compound; symmetry; functional; V/N [Å³/atom]; expt.
TiCo4Ge6; I-42m; DFT-r2SCAN; 14.3; -
Sc3Mg7; C2/m; DFT-r2SCAN; 22.9; -
K4AcPu3O12; C2/m; r²SCAN+U; 16.4; -
YGaSn; I4_1md; DFT-r2SCAN; 24.2; -
Hf3Ti3Sn; P6_3/m; DFT-r2SCAN; 20.0; -
Sr4NbVO8; Cmmm; r²SCAN+U; 14.1; -
SrNiPdAl5; Imm2; DFT-r2SCAN; 18.1; -
Zr5In3; Fmmm; DFT-r2SCAN; 22.4; -
Cs2MgSnS4; I-4; r²SCAN+rVV10; 31.0; -
La2Cu2Sn3; Cmcm; DFT-r2SCAN; 24.3; -
Eu3IrO7; Cmcm; DFT-r2SCAN; 13.3; -
CoPtBe2; Fm-3m; DFT-r2SCAN; 10.1; -
Ni2Pt6Zn; P4_2/mnm; DFT-r2SCAN; 14.1; -
SrCd2Ge2; I4/mmm; DFT-r2SCAN; 23.9; volume = 24.18 Å³/atom (diffraction)
K3SmAc2Te6; C2/m; r²SCAN+rVV10; 39.2; -
ordered Sr0.5Ca0.5Ga2; Immm; DFT-r2SCAN; 24.4; -
K3Ag2PbF9; P-3m1; DFT-r2SCAN; 17.9; -
Ag3CuSb3Se8; R-3m; DFT-r2SCAN; 23.6; -
Ra3NpO6; C2/m; DFT-r2SCAN; 19.6; -
Ba2RhPtIn6; Immm; DFT-r2SCAN; 28.2; -
Sc3MgO; Pm; DFT-r2SCAN; 19.9; -
ThMo6S8; R-3; DFT-r2SCAN; 18.4; -
Bi3BO6; Pnma; DFT-r2SCAN; 14.8; -
Sr3InAlSi2; Imm2; DFT-r2SCAN; 29.0; -